Computed values

Crystal & Symmetry & System & Theory & Remark & Result & experimental value \\
\hline
α-quartz SiO2 & P3221 & - & r²SCAN & doubtful: it includes the strain energy of another functional's geometry & total energy with respect to the anatase phase -207.5 meV/atom & - \\
Pb2ZrTiO6 & R3m & - & GGA-PBEsol & - & formation energy per atom -2.47 eV atom⁻¹ & - \\
Cu$_4$PbP$_{10}$ & R3m & - & MACE-MPA-0 (machine-learned potential) & - & min. optical phonon freq. at Γ (imag. as negative) 34.83 cm⁻¹ & - \\
NiFe & C2/m & +1.5% uniaxial strain along [010] & GGA-PBE & - & net magnetic moment μ 1.63 μ_B/atom & unstrained NiFe (alloy, Fm-3m): saturation moment per atom 1.64 μB (magnetic induction) \\
GeSi$_4$C & Imm2 & - & GGA-PBE & - & formation energy per atom 0.30 eV atom⁻¹ & - \\
GeGaSbTe$_4$ & - & 2D sheet & GGA-PBE & doubtful & electron affinity (EA) 4.98 eV & - \\
SrBiS$_2$F & - & 2D sheet & LDA & - & m$_h$* (harmonic average over directions) 0.089 m_e & - \\
trinickel silicide & Pm-3m & on the lattice of Ni3Ge & PW91 & - & theoretical band gap 0.00 eV & unstrained Ni3Si (Pm-3m): band gap 0 eV (metallic, no gap) \\
CuP$_2$BiSe$_6$ & P-31c & -0.75% uniaxial strain along [11-20] & PBE+D3(BJ) & - & theoretical direct band gap 0.559 eV & unstrained CuP2BiSe6 (P-31c): band gap 1.2 eV (powder, 295 K, diffuse reflectance) \\
Sc$_3$GaAl$_2$N$_6$ & Cm & +2.25% shear strain between [100] and [001] & MACE-MPA-0 (machine-learned potential) & - & strain energy 1.574 meV/atom; shear stress σ$_s$ 1.777 GPa & - \\
HfWN$_2$ & P-3m1 & - & GGA-PBEsol & - & volume per atom 10.7 Å3/atom & - \\
ordered GeS$_{0.25}$Se$_{0.5}$Te$_{0.25}$ & Pm & - & PBE+D2 & doubtful & electron effective mass 0.23 m_e & - \\
GeBiInTe$_4$ & - & 2D sheet, +1% biaxial strain in its plane & PBE0 & - & theoretical direct band gap 1.707 eV & - \\
InAlO3 & C2/m & - & HSE06@PBE & - & theoretical band gap 3.57 eV & - \\
Nb$_3$CN$_2$ & C2/m & +3.6% uniaxial strain along [001] & PET-MAD-S 1.6 (machine-learned potential) & - & strain energy 13.24 meV/atom; stress along the uniaxial loading direction (positive for tension) 10.77 GPa & - \\
3R-NbS2 & R3m & - & PBE+D3(BJ) & - & volume per atom 18.5 Å3/atom & - \\
rock salt zinc(II) oxide & Fm-3m & +1.6% biaxial strain in the (001) plane, other dimensions held & GGA-PBEsol & - & static dielectric constant ε$_0$ 34.2 & unstrained ZnO (P63mc): static permittivity 8.75 \\
cubic caesium calcium bromide & - & - & GGA-PBE & - & volume per atom 38.5 Å3/atom & - \\
ordered MgSe$_{0.5}$Te$_{0.5}$ & R3m & - & r²SCAN & - & min. optical phonon freq. at Γ (imag. as negative) 50.18 cm⁻¹ & - \\
NbNiAs & Pnma & - & GGA-PBE & - & largest on-site spin moment 0.000 Bohr magnetons & - \\
Pt$_7$Cu$_3$ & C2 & - & PET-OMat-S (machine-learned potential) & - & formation energy per atom -0.07 eV atom⁻¹ & - \\
HfSiTe & P4/nmm & - & GGA-PBE & doubtful & density of states within about 0.2 eV of the Fermi energy 0.135 states/eV per atom & - \\
ordered W$_{0.5}$Mo$_{0.5}$O$_3$ & P4mm & - & GGA-PBE & - & lattice parameter along the a axis 5.331 Å; c 4.065 Å; D$_{calc}$ 5.401 g/cc; nearest-neighbor distance averaged over all atoms 1.821 Å; shortest Mo–neighbor distance in the first coordination shell 1.714 Å; maximum first-shell bond length around molybdenum 1.905 Å & - \\
dimagnesium silicate & Fd-3m & - & HSE06@PBE & - & theoretical band gap 6.94 eV & Mg2SiO4 (forsterite, Pnma): band gap 8.7 eV (300 K, normal-incidence specular reflectance) \\